{"formula": "Al5P4Sb", "sg": "R3m", "case": "+1.5% uniaxial strain along [0001], other dimensions held", "xc": "HSE06", "calculated min. direct gap [eV]": 1.462, "strain energy Es [meV per atom]": 2.434, "uniaxial tensile stress (negative in compression) [GPa]": 2.411}
{"formula": "As2Se3", "sg": "C2/m", "case": "at 1.5 GPa", "experiment": "As2Se3 (C2/m) at ambient pressure: volume = 23.13 Å³/atom (diffraction)", "xc": "PET-OMAD-S+D3(BJ) (machine-learned potential)", "mean atomic volume [Å³ per atom]": 21}
{"formula": "PtVMoS6 (platinum vanadium molybdenum sulfide)", "sg": "Cm", "case": "at 4 GPa", "xc": "LDA", "density of states within about 0.2 eV of the Fermi energy [states/eV per atom]": 0.321}
{"formula": "Zn6GeO8", "sg": "Fm-3m", "case": "at 6 GPa", "xc": "r2SCAN", "length of lattice vector a [Å]": 9.177, "density [g/cm3]": 5.096, "average nearest-neighbor distance ⟨dNN⟩ [Å]": 1.954, "⟨d⟩ from the Zn site to its 4 NNs [Å]": 1.941}
{"formula": "Fe9Co2Ni", "sg": "P4/mmm", "xc": "PBEsol+SOC", "density of states within about 0.4 eV of the Fermi energy [states/eV per atom]": 0.811, "maximum local spin moment [Bohr magnetons]": 2.622, "magnitude of the largest atomic orbital magnetic moment [Bohr magnetons]": 0.076}
{"formula": "ZrMo2O8 (zirconium(IV) molybdate)", "sg": "P-3m1", "case": "at 4.5 GPa", "experiment": "ZrMo2O8 (C2/c) at ambient pressure: volume = 13.00 Å³/atom (diffraction)", "xc": "r²SCAN+rVV10", "mean atomic volume [Å³ per atom]": 13}
{"formula": "C4H10", "sg": "P21/c", "case": "at 1 GPa", "xc": "rVV10", "mean atomic volume [Å³ per atom]": 7}
{"formula": "As2S3", "sg": "P-1", "case": "+2% biaxial strain in the (001) plane, other dimensions held", "experiment": "unstrained As2S3 (phase not stated): smallest direct gap = 2.9 eV (single crystal, optical absorption and reflectivity)", "xc": "HSE06+D3", "calculated min. direct gap [eV]": 3.100, "strain energy Es [meV per atom]": 3.126, "mean biaxial stress (tension positive) [GPa]": 0.971}
{"formula": "LuZr8 intermetallic", "sg": "P6/mmm", "xc": "PBEsol", "min. optical phonon freq. at Γ (imag. as negative) [1/cm]": 81.58}
{"formula": "Au3Pd7", "sg": "C2/m", "xc": "HSE06", "E_form [eV per atom]": -0.1}
{"formula": "Sr4Au3Sb", "sg": "I4/mmm", "xc": "BEEF-vdW", "density of states within about 0.2 eV of the Fermi energy [states/eV per atom]": 0.581}
{"formula": "ScBiSn2Se2S3", "sg": "Cm", "case": "+2.4% biaxial strain in the (001) plane", "xc": "GLLB-SC", "calculated E_gap [eV]": 1.3}
{"formula": "V2Rh", "sg": "I4/mmm", "xc": "SevenNet-0 (machine-learned potential)", "mean atomic volume [Å³ per atom]": 14}
{"formula": "BiSb2Te3", "sg": "P-3m1", "xc": "rev-vdW-DF2", "length of lattice vector a [Å]": 4.378, "c [Å]": 24.00, "density [g/cm3]": 6.966, "average nearest-neighbor distance ⟨dNN⟩ [Å]": 3.066}
{"formula": "Ti3Mo4 intermetallic", "sg": "I4/mmm", "xc": "PBEsol", "min. optical phonon freq. at Γ (imag. as negative) [1/cm]": 75.49}
{"formula": "Ag2In3Bi intermetallic", "sg": "Fmm2", "xc": "PET-OMat-S (machine-learned potential)", "K0 [GPa]": 43}
{"formula": "Ba4PtNi intermetallic", "sg": "C2/m", "case": "on the lattice of Ba4PtPd", "xc": "r2SCAN", "average nearest-neighbor distance ⟨dNN⟩ [Å]": 3.123, "⟨d⟩ from the Ni site to its 6 NNs [Å]": 3.123}
{"formula": "GaBiO2S", "sg": "P4mm", "xc": "MACE-MPA-0 (machine-learned potential)", "C44 [GPa]": 25.16, "Poisson's ratio (Hill)": 0.322, "polycrystalline longitudinal sound velocity [km/s]": 4.699, "S-wave velocity of the polycrystalline material [km/s]": 2.410, "ΘD (elastic) [K]": 316.8}
{"formula": "EuAu intermetallic", "sg": "Cmcm", "case": "+1.6% biaxial strain in the (001) plane, other dimensions held", "xc": "r2SCAN", "density of states within about 0.2 eV of the Fermi energy [states/eV per atom]": 1.180, "avg. Fermi velocity vF [10⁵ m/s]": 2.624, "spin polarisation near the Fermi level [%]": 57.51, "maximum local spin moment [Bohr magnetons]": 6.565, "strain energy Es [meV per atom]": 3.579, "mean biaxial stress (tension positive) [GPa]": 1.630}
{"formula": "Mn2TiS4", "sg": "Cm", "case": "-0.8% biaxial strain in the (001) plane", "xc": "r2SCAN", "net magnetization [μB per atom]": 1.4}
{"formula": "YC12 (yttrium carbide)", "sg": "Fm-3m", "xc": "OFR2", "calculated E_gap [eV]": 0.0}
{"formula": "Ni2Co4Pd intermetallic", "sg": "R3m", "xc": "MACE-MPA-0 (machine-learned potential)", "mean atomic volume [Å³ per atom]": 12}
{"formula": "HfTiAg3 intermetallic", "sg": "P4mm", "xc": "PBEsol", "net magnetization [μB per atom]": 0.0}
{"formula": "WInO4", "sg": "Cmmm", "case": "-1% uniaxial strain along [010]", "xc": "AM05", "density of states within about 0.2 eV of the Fermi energy [states/eV per atom]": 0.213}
{"formula": "Co2Pt3Pd2 intermetallic", "sg": "C2/m", "case": "no spin", "xc": "r2SCAN", "mean atomic volume [Å³ per atom]": 14}
{"formula": "CuGaTe2 (copper gallium ditelluride)", "sg": "Pm", "case": "+1.6% biaxial strain in the (001) plane", "xc": "rev-vdW-DF2", "density of states within about 0.2 eV of the Fermi energy [states/eV per atom]": 0.066, "strain energy Es [meV per atom]": 2.640, "mean biaxial stress (tension positive) [GPa]": 1.031}
{"formula": "Cs2HfF4I2", "sg": "I4/mmm", "xc": "r2SCAN", "min. optical phonon freq. at Γ (imag. as negative) [1/cm]": -41.20}
{"formula": "Na2NiCl5 (sodium nickel chloride)", "sg": "I4mm", "xc": "PBEsol+DMFT", "calculated E_gap [eV]": 0.3}
{"formula": "Pd3TiSiGe", "sg": "P-6m2", "xc": "r2SCAN", "mean atomic volume [Å³ per atom]": 15}
{"formula": "Zn3GeS4", "sg": "Pmm2", "xc": "SevenNet-l3i5 (machine-learned potential)", "remark": "without LO-TO splitting", "highest phonon wavenumber at q = 0 (without LO–TO splitting) [1/cm]": 292}
{"formula": "SrCa2Te3 (strontium calcium telluride)", "sg": "P-3m1", "xc": "PET-OMat-S (machine-learned potential)", "C44 [GPa]": 27.34, "Poisson's ratio (Hill)": 0.242, "polycrystalline longitudinal sound velocity [km/s]": 3.809, "S-wave velocity of the polycrystalline material [km/s]": 2.221, "ΘD (elastic) [K]": 225.4}
{"formula": "TaTiPtAl3 intermetallic", "sg": "P-3m1", "case": "P-3m1 order with 25% unlike pairs", "xc": "EAM (force field)", "remark": "doubtful: it relaxed to a cell whose proportions differ from the given one's by over 8%", "relative energy vs. P63mc ordering [meV per atom]": -22.45}